Computed values

| Compound | Space group | Method | Remark | Result | observed |
|---|---|---|---|---|---|
| SrPd$_{3}$O$_{6}$ | Cmmm, No. 65 | Boltzmann equation in r2SCAN | without scattering by electrons | κ$_{ph}$ anisotropy ratio (max/min, 300 K, r2SCAN-BTE) 1.10; κ$_{lat}$ along the lowest-conductivity axis (T = 300 K, BTE, r²SCAN) 33.54 W/mK; directionally averaged lattice contribution to the thermal conductivity at 300 K (DFT, r2SCAN) 35.3 W/mK | - |
| MgCd2ZnTe4 | I-4 | Boltzmann equation in r2SCAN+rVV10 | - | κ$_{ph}$ anisotropy ratio (max/min, 300 K, r2SCAN-BTE) 1.08; κ$_{lat}$ along the lowest-conductivity axis (T = 300 K, BTE, r²SCAN) 4.38 W/mK; mean relative phonon linewidth at 300 K (dispersion-corrected r2SCAN) 1.5 %; average κ$_{L}$ at 300 K (BTE, r2SCAN) 4.61 W/mK | - |
| stannite Cu$_{2}$ZnSiTe$_{4}$ | I$\bar{4}$2m, No. 121 | Boltzmann equation in r2SCAN+rVV10 | - | κ$_{ph}$ anisotropy ratio (max/min, 300 K, r2SCAN-BTE) 1.24; κ$_{lat}$ along the lowest-conductivity axis (T = 300 K, BTE, r²SCAN) 8.02 W/mK; mean relative phonon linewidth at 300 K (dispersion-corrected r2SCAN) 1.1 %; average κ$_{L}$ at 300 K (BTE, r2SCAN) 9.29 W/mK | - |
| Ca$_{2}$FeN$_{2}$ | C2/m, No. 12 | Boltzmann equation in r2SCAN | without scattering by spins | κ$_{ph}$ anisotropy ratio (max/min, 300 K, r2SCAN-BTE) 1.61; κ$_{lat}$ along the lowest-conductivity axis (T = 300 K, BTE, r²SCAN) 7.47 W/mK; directionally averaged lattice contribution to the thermal conductivity at 300 K (DFT, r2SCAN) 9.84 W/mK | - |
| ZrTi$_{2}$N$_{4}$ | Cmcm, No. 63 | Boltzmann equation in r2SCAN | without scattering by electrons; metallic, and in good metals electrons carry most of the heat; the lattice part leaves out scattering by electrons, so may be too high | κ$_{ph}$ anisotropy ratio (max/min, 300 K, r2SCAN-BTE) 2.44; lowest directional κ$_{L}$ at 300 K (r2SCAN) 5.51 W/mK; average κ$_{L}$ at 300 K (BTE, r2SCAN) 8.26 W/mK | - |
| ordered Hg$_{0.75}$Cd$_{0.25}$Te | P$\bar{4}$3m, No. 215 | Boltzmann equation in r2SCAN | without scattering by electrons | κ$_{ph}$ anisotropy ratio (max/min, 300 K, r2SCAN-BTE) 1.00; κ$_{lat}$ along the lowest-conductivity axis (T = 300 K, BTE, r²SCAN) 0.76 W/mK; average κ$_{L}$ at 300 K (BTE, r2SCAN) 0.76 W/mK | - |
| Gd$_{3}$AlO$_{6}$ | Cmc2$_{1}$, No. 36 | Boltzmann equation in r2SCAN | without scattering by spins | κ$_{ph}$ anisotropy ratio (max/min, 300 K, r2SCAN-BTE) 1.64; κ$_{lat}$ along the lowest-conductivity axis (T = 300 K, BTE, r²SCAN) 3.71 W/mK; average κ$_{L}$ at 300 K (BTE, r2SCAN) 4.79 W/mK; r2SCAN orientationally averaged lattice thermal conductivity κ$_{lat}$ for 20 nm grains at 300 K 1.93 W/mK | - |
| Y$_{3}$AuO | Cmcm, No. 63 | Boltzmann equation in r2SCAN+rVV10 | without scattering by electrons; metallic, and in good metals electrons carry most of the heat; the lattice part leaves out scattering by electrons, so may be too high | κ$_{ph}$ anisotropy ratio (max/min, 300 K, r2SCAN-BTE) 1.55; κ$_{lat}$ along the lowest-conductivity axis (T = 300 K, BTE, r²SCAN) 2.18 W/mK; average lattice thermal conductivity at 300 K (r2SCAN+rVV10) 2.6 W/mK | - |
| Cu$_{4}$MnS$_{4}$ | I$\bar{4}$2m, No. 121 | Boltzmann equation in r2SCAN | without scattering by electrons or spins; metallic, and in good metals electrons carry most of the heat; the lattice part leaves out scattering by electrons, so may be too high | κ$_{ph}$ anisotropy ratio (max/min, 300 K, r2SCAN-BTE) 1.10; κ$_{lat}$ along the lowest-conductivity axis (T = 300 K, BTE, r²SCAN) 5.18 W/mK; average κ$_{L}$ at 300 K (BTE, r2SCAN) 5.52 W/mK | - |
| Mg2CdSe3 | Cc | Boltzmann equation in r2SCAN+rVV10 | - | κ$_{ph}$ anisotropy ratio (max/min, 300 K, r2SCAN-BTE) 1.16; lattice thermal conductivity along the least conductive direction at 300 K (dispersion-corrected r2SCAN) 4.89 W/mK; r2SCAN BTE mode-averaged phonon linewidth normalized by frequency at 300 K 0.99 %; average κ$_{L}$ at 300 K (BTE, r2SCAN) 5.29 W/mK | - |
| RuP$_{4}$ | P2$_{1}$/c, No. 14 | Boltzmann equation in r2SCAN | - | κ$_{ph}$ anisotropy ratio (max/min, 300 K, r2SCAN-BTE) 1.35; κ$_{lat}$ along the lowest-conductivity axis (T = 300 K, BTE, r²SCAN) 21.52 W/mK; mean fractional phonon linewidth ⟨Γ/ω⟩ at T = 300 K from r²SCAN 0.3 %; average κ$_{L}$ at 300 K (BTE, r2SCAN) 25.92 W/mK | - |
| WMo$_{2}$O$_{6}$ | P4$_{2}$/mnm, No. 136 | Boltzmann equation in r2SCAN | without scattering by electrons or spins | κ$_{ph}$ anisotropy ratio (max/min, 300 K, r2SCAN-BTE) 1.58; κ$_{lat}$ along the lowest-conductivity axis (T = 300 K, BTE, r²SCAN) 4.19 W/mK; average κ$_{L}$ at 300 K (BTE, r2SCAN) 5.81 W/mK | - |
| ordered Cd$_{0.5}$Zn$_{0.5}$Te | I$\bar{4}$2d, No. 122 | Boltzmann equation in r2SCAN | - | κ$_{ph}$ anisotropy ratio (max/min, 300 K, r2SCAN-BTE) 1.09; κ$_{lat}$ along the lowest-conductivity axis (T = 300 K, BTE, r²SCAN) 5.20 W/mK; mean fractional phonon linewidth ⟨Γ/ω⟩ at T = 300 K from r²SCAN 1.4 %; average κ$_{L}$ at 300 K (BTE, r2SCAN) 5.51 W/mK | Cd0.5Zn0.5Te (alloy, F-43m): thermal conductivity = 2.473 W/(m K) (295 K, photopyroelectric diffusivity and effusivity) |
| GdInO$_{3}$ | P6$_{3}$cm, No. 185 | Boltzmann equation in r2SCAN | without scattering by spins | κ$_{ph}$ anisotropy ratio (max/min, 300 K, r2SCAN-BTE) 1.13; κ$_{lat}$ along the lowest-conductivity axis (T = 300 K, BTE, r²SCAN) 11.59 W/mK; directionally averaged lattice contribution to the thermal conductivity at 300 K (DFT, r2SCAN) 12.1 W/mK | - |
| ScNbN$_{2}$ | P6$_{3}$/mmc, No. 194 | Boltzmann equation in r2SCAN | without scattering by electrons | κ$_{ph}$ anisotropy ratio (max/min, 300 K, r2SCAN-BTE) 1.64; κ$_{lat}$ along the lowest-conductivity axis (T = 300 K, BTE, r²SCAN) 50.83 W/mK; average κ$_{L}$ at 300 K (BTE, r2SCAN) 72.65 W/mK; r2SCAN orientationally averaged lattice thermal conductivity κ$_{lat}$ for 20 nm grains at 300 K 13.8 W/mK | - |
| Mg2TeSe | R3m | Boltzmann equation in r2SCAN+rVV10 | - | κ$_{ph}$ anisotropy ratio (max/min, 300 K, r2SCAN-BTE) 1.25; κ$_{lat}$ along the lowest-conductivity axis (T = 300 K, BTE, r²SCAN) 10.34 W/mK; mean relative phonon linewidth at 300 K (dispersion-corrected r2SCAN) 0.8 %; average κ$_{L}$ at 300 K (BTE, r2SCAN) 12.09 W/mK | - |
| Mo$_{3}$Zn$_{2}$N | P4$_{1}$32, No. 213 | Boltzmann equation in r2SCAN | without scattering by electrons; metallic, and in good metals electrons carry most of the heat; the lattice part leaves out scattering by electrons, so may be too high | κ$_{ph}$ anisotropy ratio (max/min, 300 K, r2SCAN-BTE) 1.00; κ$_{lat}$ along the lowest-conductivity axis (T = 300 K, BTE, r²SCAN) 3.55 W/mK; directionally averaged lattice contribution to the thermal conductivity at 300 K (DFT, r2SCAN) 3.55 W/mK | - |
| rhombohedral Al$_{4}$C$_{3}$ | R$\bar{3}$m, No. 166 | Boltzmann equation in r2SCAN | - | κ$_{ph}$ anisotropy ratio (max/min, 300 K, r2SCAN-BTE) 1.01; κ$_{lat}$ along the lowest-conductivity axis (T = 300 K, BTE, r²SCAN) 28.22 W/mK; mean fractional phonon linewidth ⟨Γ/ω⟩ at T = 300 K from r²SCAN 1.2 %; average κ$_{L}$ at 300 K (BTE, r2SCAN) 28.42 W/mK | - |
| Mn3CrSe6 | R-3 | Boltzmann equation in r2SCAN | without scattering by electrons or spins; metallic, and in good metals electrons carry most of the heat; the lattice part leaves out scattering by electrons, so may be too high | κ$_{ph}$ anisotropy ratio (max/min, 300 K, r2SCAN-BTE) 1.24; κ$_{lat}$ along the lowest-conductivity axis (T = 300 K, BTE, r²SCAN) 1.70 W/mK; average κ$_{L}$ at 300 K (BTE, r2SCAN) 1.98 W/mK | - |
| Sc$_{2}$AlN | C2/c, No. 15 | Boltzmann equation in r2SCAN | without scattering by electrons; metallic, and in good metals electrons carry most of the heat; the lattice part leaves out scattering by electrons, so may be too high | κ$_{ph}$ anisotropy ratio (max/min, 300 K, r2SCAN-BTE) 1.53; κ$_{lat}$ along the lowest-conductivity axis (T = 300 K, BTE, r²SCAN) 4.72 W/mK; average κ$_{L}$ at 300 K (BTE, r2SCAN) 6.26 W/mK | - |
| Ag$_{2}$ZnGeTe$_{4}$ | I$\bar{4}$, No. 82 | Boltzmann equation in r2SCAN+rVV10 | - | κ$_{ph}$ anisotropy ratio (max/min, 300 K, r2SCAN-BTE) 1.06; κ$_{lat}$ along the lowest-conductivity axis (T = 300 K, BTE, r²SCAN) 1.18 W/mK; mean relative phonon linewidth at 300 K (dispersion-corrected r2SCAN) 4.0 %; average κ$_{L}$ at 300 K (BTE, r2SCAN) 1.23 W/mK | - |
| Y$_{2}$CS | R$\bar{3}$m, No. 166 | Boltzmann equation in r2SCAN+rVV10 | without scattering by electrons | κ$_{ph}$ anisotropy ratio (max/min, 300 K, r2SCAN-BTE) 1.31; κ$_{lat}$ along the lowest-conductivity axis (T = 300 K, BTE, r²SCAN) 11.48 W/mK; average κ$_{L}$ at 300 K (BTE, r2SCAN) 13.84 W/mK | - |
| CuIn$_{2}$AsTe$_{2}$ | I$\bar{4}$m2, No. 119 | Boltzmann equation in r2SCAN | without scattering by electrons | κ$_{ph}$ anisotropy ratio (max/min, 300 K, r2SCAN-BTE) 1.44; lowest directional κ$_{L}$ at 300 K (r2SCAN) 6.70 W/mK; average κ$_{L}$ at 300 K (BTE, r2SCAN) 8.75 W/mK | - |
| CuTh4Se3 | I4/mmm | Boltzmann equation in r2SCAN+rVV10 | without scattering by electrons; metallic, and in good metals electrons carry most of the heat; the lattice part leaves out scattering by electrons, so may be too high | κ$_{ph}$ anisotropy ratio (max/min, 300 K, r2SCAN-BTE) 1.83; κ$_{lat}$ along the lowest-conductivity axis (T = 300 K, BTE, r²SCAN) 14.65 W/mK; average κ$_{L}$ at 300 K (BTE, r2SCAN) 22.79 W/mK | - |